First-principles data

Calculations on a sheet of SbVSe4 with HSE06 yield a maximum local spin moment of 1.696 μ_B.

Calculations on the hexagonal CrSi$_2$(0001) surface (4.2 Å thick) with r²SCAN yield a maximum local spin moment of 2.108 μ_B.

With PBEsol, we obtain for Cd substituting for Ga in GaAl2N3 (P3m1) (1 in 4) a maximum local spin moment of 0.211 μ_B.

Calculations on SrRuO3 (Imma) with HSE06 yield a maximum local spin moment of 1.144 μ_B. Measurements on SrRuO3 (perovskite, Pnma) find an ordered moment of 1.4 μB (for Ru, neutron diffraction).

With PBE+rVV10L+U, we obtain for α-BiFeO$_3$ a maximum local spin moment of 4.270 μ_B. In the lab, BiFeO3 (R3c) shows an ordered moment of 3.8 μB (for Fe, approximate).

With PBE, we obtain for Ni substituting for Co in CsCl-type CoSi (Pm-3m) (1 in 16) a maximum local spin moment of 0.664 μ_B.

Calculations on the neutral point defect V$_{Si}$ (site 1 of 2) in ordered Ge$_{0.5}$Si$_{2.5}$N$_4$ (I$\bar{4}$) (28-atom host supercell) with PBE (remark: doubtful) yield a maximum local spin moment of 0.256 μ_B.

Calculations on CoCrS$_2$Br$_2$ (Pmm2) with rVV10 yield a maximum local spin moment of 2.571 μ_B.

Calculations on NaFeO$_2$ (C2/m) with r²SCAN yield a maximum local spin moment of 4.023 μ_B. Experiment gives NaFeO2 (β, Pna21) an ordered moment of 4.2 μB (for Fe, 290 K).

With PBEsol, we obtain for the neutral point defect V$_{Hf}$ (site 1 of 2) in ordered Hf$_{0.75}$Zr$_{0.25}$O$_2$ (Amm2) (24-atom host supercell) (remark: doubtful) a maximum local spin moment of 0.632 μ_B.

With PBE, we obtain for the hexagonal PrH$_3$O$_3$(0001) surface (7.5 Å thick) a maximum local spin moment of 1.932 μ_B.

Calculations on Li$_2$CuW$_2$O$_8$ (P$\bar{1}$) with PBE yield a maximum local spin moment of 0.598 μ_B. In the lab, it shows an ordered moment of 0.65 μB (for Cu, 1.5 K, neutron powder diffraction).

With r²SCAN, we obtain for Al substituting for Ge (site 2 of 3) in SnGe3Si2N8 (Pm) (1 in 6) a maximum local spin moment of 0.148 μ_B.

With r²SCAN, we obtain for the point defect In$_{Zr}$ (8-fold site) in Zr$_3$GeO$_8$ (I$\bar{4}$2m) (1 of 6 replaced) a maximum local spin moment of 0.060 μ_B.

Calculations on a sheet of TiBr3 with HSEsol yield a maximum local spin moment of 0.849 μ_B.

With LDA, we obtain for RbNiCl$_3$ (P6$_3$/mmc) a maximum local spin moment of 1.402 μ_B. In experiments on it, the ordered moment is 1.5 μB (hexagonal, for Ni, 4.2 K).

With PBE, we obtain for ZnNi$_3$O$_4$ (R$\bar{3}$m) a maximum local spin moment of 1.337 μ_B.

With PBE, we obtain for the orthorhombic CoTe$_2$(0 1 0) surface (12.6 Å thick) (remark: doubtful) a maximum local spin moment of 0.002 μ_B.

Calculations on the HfVO$_4$(1 1 0) surface (I4$_1$md) (9.5 Å thick) with PBE yield a maximum local spin moment of 1.195 μ_B.

Calculations on the KEuAu$_2$Al$_2$(0 1 0) surface (Cm) (7.3 Å thick) with PBE yield a maximum local spin moment of 6.870 μ_B.

Calculations on the TiBrCl(1 0 0) surface (P4/nmm) (6.9 Å thick) with PBEsol yield a maximum local spin moment of 2.161 μ_B.

Calculations on CrPS4 (C2/m) with LDA+U yield a maximum local spin moment of 3.154 μ_B. As measured, it has an ordered moment of 2.8 μB (for Cr, 3 K, neutron powder diffraction).

Calculations on PbMnCl$_2$I$_2$ (P2/m) with r²SCAN yield a maximum local spin moment of 4.519 μ_B.

Calculations on a two-dimensional (2D) nanosheet of NiO$_8$ICl (R3) (1-layer slab) with r²SCAN+rVV10 yield a maximum local spin moment of 1.657 μ_B.